Simulation summary

Calculations on Ti2Mo5 (C2/m) with DFT-PBEsol yield a formation enthalpy of -0.12 eV atom⁻¹. With DFT (LDA), we obtain for Pb2S3SeSn2 (P4/mmm) a formation enthalpy of -0.50 eV atom⁻¹. With SevenNet-l3i5 (machine-learned potential), we obtain for N2ScY (P4/mmm) a formation enthalpy of -1.75 eV atom⁻¹. With DFT-PBEsol, we obtain for HfN2W (P-6) (remark: doubtful: it includes the strain energy of another functional's geometry) a formation enthalpy of -1.19 eV atom⁻¹. With PET-OMat-S (machine-learned potential), we obtain for CrMoSi2 (P2_1) a formation enthalpy of -0.29 eV atom⁻¹. Experiment gives O2Ti (tetragonal (γ)) a formation enthalpy of -944 kJ/mol, or -3.26 eV/atom (298 K). Calculations on baddeleyite O2Ti with DFT-PBEsol yield a formation enthalpy of -3.13 eV atom⁻¹. Calculations on Al2GaInSe6 (P1) with MACE-MPA-0 (machine-learned potential) yield a formation enthalpy of -0.71 eV atom⁻¹. Calculations on CoNiSi2 (P2_1) with vdW-DF2 (remark: doubtful: it includes the strain energy of another functional's geometry) yield a formation enthalpy of -0.08 eV atom⁻¹. As measured, BN (P63mc) has a formation enthalpy of -263.2 kJ/mol (powder, 298.15 K, fluorine bomb calorimetry). Calculations on wurtzite BN with DFT-PBEsol (remark: doubtful: it includes the strain energy of another functional's geometry) yield a formation enthalpy of -1.37 eV atom⁻¹. With PET-OMat-S (machine-learned potential), we obtain for Pb2Se2SnTe (Immm) a formation enthalpy of -0.46 eV atom⁻¹. With MACE-MPA-0 (machine-learned potential), we obtain for O8Sn3Ti (R-3) a formation enthalpy of -2.04 eV atom⁻¹. Calculations on N3NbTi2 (Immm) with PET-OMat-S (machine-learned potential) yield a formation enthalpy of -1.50 eV atom⁻¹. With PET-MAD-S 1.6 (machine-learned potential), we obtain for TiHf2NbC4 (C2/m) a formation enthalpy of -1.01 eV atom⁻¹. Calculations on Mo2S3Te (P2_1/m) with PBE+D3(BJ) yield a formation enthalpy of -0.81 eV atom⁻¹. With MACE-MPA-0 (machine-learned potential), we obtain for AlAsBSb (Pm) a formation enthalpy of 0.12 eV atom⁻¹. Calculations on GeO8SiSn2 (C2/m) with DFT-PBE yield a formation enthalpy of -1.73 eV atom⁻¹.